Simulation summary

Calculations on BaCa₂MgSi₂O₈ (space group P3̄, no. 147) with CAM-B3LYP (remark: without LO-TO splitting) yield a highest zone-center phonon frequency of 1018 cm-1.
With r²SCAN+rVV10, we obtain for SnTiO₃ (space group P2₁/m, no. 11) (biaxially strained by -2.4% in the (010) plane) (remark: without LO-TO splitting) a highest zone-center phonon frequency of 795 cm-1. In experiments on unstrained SnTiO3 (R-3), the highest zone-centre phonon is 706 cm⁻¹ (powder, 300 K, Raman).
With hybrid DFT (HSE06), we obtain for Ti₂VSi₂ (space group P4/mbm, no. 127) (+1% axial strain in the [110] direction) (remark: without LO-TO splitting) a highest zone-center phonon frequency of 504 cm-1.
With DFT (PBEsol), we obtain for WMoRu₅Ag (space group Amm2, no. 38) (remark: without LO-TO splitting) a highest zone-center phonon frequency of 251 cm-1.
With DFT-LDA, we obtain for BeO (space group P42/mnm) (+4.5% uniaxial strain along [100]) (remark: without LO-TO splitting) a highest zone-center phonon frequency of 978 cm-1. In experiments on unstrained BeO (bromellite, P63mc), the highest zone-centre phonon is 1097 cm⁻¹ (Raman).
With hybrid DFT (HSE06), we obtain for CsSnH (space group Ama2, no. 40) (strained +2.25% in shear between [010] and [100]) (remark: without LO-TO splitting) a highest zone-center phonon frequency of 1570 cm-1.
Calculations on K₃LuBi₂O₈ (space group P3̄m1, no. 164) with SevenNet-0 (machine-learned potential) (remark: without LO-TO splitting) yield a highest zone-center phonon frequency of 690 cm-1.
Calculations on Pb₃MgGeTe₅ (space group R3m, no. 160) with DFT (PBEsol) (remark: without LO-TO splitting) yield a highest zone-center phonon frequency of 206 cm-1.
With DFT (r2SCAN), we obtain for Sr2Sb2O2S3 (space group C2/m) (+2.4% biaxial strain in the (001) plane) (remark: without LO-TO splitting) a highest zone-center phonon frequency of 642 cm-1.
With DFT (PBEsol), we obtain for rhombohedral double perovskite La₂MnNiO₆ (remark: without LO-TO splitting) a highest zone-center phonon frequency of 641 cm-1.
Calculations on Pb₃ZnSTe₃ (space group R3m, no. 160) with DFT (PBEsol) (remark: without LO-TO splitting) yield a highest zone-center phonon frequency of 192 cm-1.
Calculations on Sn3SSe5 (space group R3) (+2.4% shear strain between [1-100] and [11-20]) with MACE-MPA-0+D3(BJ) (machine-learned potential) (remark: without LO-TO splitting) yield a highest zone-center phonon frequency of 271 cm-1.
Calculations on Ga2Al2PAs3 (space group R3m) (on the lattice of In2Al2PAs3) with SevenNet-0 (machine-learned potential) (remark: without LO-TO splitting) yield a highest zone-center phonon frequency of 306 cm-1.
Calculations on In2GeTe (space group I-42d) (+1.6% biaxial strain in the (001) plane) with DFT (PBEsol) (remark: without LO-TO splitting) yield a highest zone-center phonon frequency of 232 cm-1.
Calculations on CdSiN₂ (space group I4̄2d, no. 122) (under 4 GPa pressure) with DFT (r2SCAN) (remark: without LO-TO splitting) yield a highest zone-center phonon frequency of 944 cm-1.
Calculations on CuI (space group F-43m) (on the lattice of CuAt) with SOGGA (remark: without LO-TO splitting) yield a highest zone-center phonon frequency of 107 cm-1. When unstrained CuI (zinc blende (gamma), F-43m) is measured, the highest zone-centre phonon is 133.3 cm⁻¹ (single crystal, 10 K, first-order Raman scattering).